{"formula": "Mn2Co2Al7", "sg": "C2/m, #12", "xc": "BEEF-vdW", "remark": "doubtful", "enthalpy of formation [eV/atom]": -0.34}
{"formula": "LaCoPb6", "sg": "P4/mmm, #123", "xc": "HSE06 hybrid DFT", "enthalpy of formation [eV/atom]": 0.11}
{"formula": "C14N2H6TeSe", "sg": "P1, #1", "xc": "r2SCAN+D4", "enthalpy of formation [eV/atom]": 0.09}
{"formula": "AlB2-type CrB2", "sg": "P6/mmm", "xc": "DFT (PBEsol)", "enthalpy of formation [eV/atom]": -0.38, "observed": "formation enthalpy = -119.4 kJ/mol (298 K, solute-solvent drop calorimetry)"}
{"formula": "NiCo6Pt", "sg": "P-6m2, #187", "xc": "RPA@PBEsol", "remark": "doubtful: it includes the strain energy of another functional's geometry", "enthalpy of formation [eV/atom]": -0.07}
{"formula": "CoNb2O6 (cobalt niobate)", "sg": "P4_2/mnm, #136", "xc": "r2SCAN+rVV10", "enthalpy of formation [eV/atom]": -2.57}
{"formula": "Y5SbBi4", "sg": "I4/m", "xc": "vdW-DF3-opt1", "enthalpy of formation [eV/atom]": -1.06}
{"formula": "Pt2AgSn4", "sg": "R-3m, #166", "xc": "SCAN", "remark": "doubtful: it includes the strain energy of another functional's geometry", "enthalpy of formation [eV/atom]": -0.43}
{"formula": "Sr2MgTe3", "sg": "P-3m1, #164", "xc": "DFT (PBEsol)", "enthalpy of formation [eV/atom]": -1.40}
{"formula": "Mg3VIr4", "sg": "R-3m, #166", "xc": "SCAN", "remark": "doubtful: it includes the strain energy of another functional's geometry", "enthalpy of formation [eV/atom]": -0.55}
{"formula": "TiPtNiCd", "sg": "I-4m2, #119", "xc": "BEEF-vdW", "enthalpy of formation [eV/atom]": -0.38}
{"formula": "Na3Sc3Ga2N6", "sg": "P-6", "xc": "SevenNet-l3i5 (machine-learned potential)", "enthalpy of formation [eV/atom]": -0.58}
{"formula": "SrMnNiSi2", "sg": "C2, #5", "xc": "HSE06 hybrid DFT", "remark": "doubtful: it includes the strain energy of another functional's geometry", "enthalpy of formation [eV/atom]": -0.25}
{"formula": "La3Rh2CdGa2", "sg": "Amm2, #38", "xc": "HSE06 hybrid DFT", "enthalpy of formation [eV/atom]": -0.73}
{"formula": "ordered Rb2Zr0.5Ti0.5Sb2", "sg": "I222, #23", "xc": "HSE06 hybrid DFT", "enthalpy of formation [eV/atom]": -0.56}
{"formula": "FeGaO3 (gallium ferrite)", "sg": "P6_3/mmc, #194", "xc": "SCAN+rVV10", "remark": "doubtful: it includes the strain energy of another functional's geometry", "enthalpy of formation [eV/atom]": -1.84}
{"formula": "ordered Hf0.5Zr0.5SnO4", "sg": "Pm, #6", "xc": "r2SCAN meta-GGA", "enthalpy of formation [eV/atom]": -2.78}
{"formula": "In4BP5", "sg": "I-4m2, #119", "xc": "SCAN+rVV10", "enthalpy of formation [eV/atom]": -0.09}
{"formula": "PdCu4Ag", "sg": "F-43m", "xc": "MACE-MPA-0 (machine-learned potential)", "enthalpy of formation [eV/atom]": -0.01}
{"formula": "Pd3AgCu4In4", "sg": "P3m1, #156", "xc": "DFT (PBEsol)", "enthalpy of formation [eV/atom]": -0.17}
{"formula": "Ag2ZnSnSe2Te2", "sg": "C2, #5", "xc": "DFT (PBEsol)", "enthalpy of formation [eV/atom]": -0.22}
{"formula": "NbRu5CoAl5", "sg": "I-4m2, #119", "xc": "SevenNet-l3i5 (machine-learned potential)", "enthalpy of formation [eV/atom]": -0.65}
{"formula": "TaPt2", "sg": "Immm, #71", "xc": "BEEF-vdW", "enthalpy of formation [eV/atom]": -0.71}
{"formula": "B5NPSb3", "sg": "Cm, #8", "xc": "r2SCAN meta-GGA", "enthalpy of formation [eV/atom]": 0.32}
{"formula": "ordered Cd0.25Hg0.5Zn0.25Te", "sg": "I-4, #82", "xc": "r2SCAN meta-GGA", "enthalpy of formation [eV/atom]": -0.39}
{"formula": "Ba2PtCu", "sg": "P21/m", "xc": "BEEF-vdW", "enthalpy of formation [eV/atom]": -0.52}
{"formula": "BaIr", "sg": "Cmcm, #63", "xc": "SCAN", "remark": "doubtful: it includes the strain energy of another functional's geometry", "enthalpy of formation [eV/atom]": -0.31}
{"formula": "Ir3CuAl4", "sg": "Pmmm, #47", "xc": "vdW-DF-cx", "remark": "doubtful: it includes the strain energy of another functional's geometry", "enthalpy of formation [eV/atom]": -0.75}
{"formula": "Cd4GeSTe4", "sg": "I4mm, #107", "xc": "HSE06 hybrid DFT", "remark": "doubtful: it includes the strain energy of another functional's geometry", "enthalpy of formation [eV/atom]": -0.36}
{"formula": "TiMoPd4", "sg": "C2/m", "xc": "DFT (PBEsol)", "enthalpy of formation [eV/atom]": -0.40}
{"formula": "LaAsO4", "sg": "I41/a", "xc": "DFT (PBEsol)", "enthalpy of formation [eV/atom]": -2.43, "observed": "LaAsO4 (P21/c): formation enthalpy = -1556.9 kJ/mol, or -2.6894 eV/atom (298 K)"}
{"formula": "ε-titanium monoxide", "xc": "DFT (PBEsol)", "enthalpy of formation [eV/atom]": -2.69, "observed": "TiO (phase not stated): formation enthalpy = -519.7 kJ/mol (298 K)"}